DFT results

Formula	Symmetry	System	Theory	Result	expt.
SbSe4Ta	No. 187	-	PBE+D3(BJ)	mean density of states in a window of roughly ±0.2 eV centred on E_F 0.635 states/eV per atom	-
cubic BaO3Zr	-	biaxially strained by +1% in the (110) plane	DFT-PBEsol	calculated E_g 3.00 eV	unstrained BaO3Zr (cubic perovskite, Pm-3m): band gap 4.76 eV (UV-visible transmittance)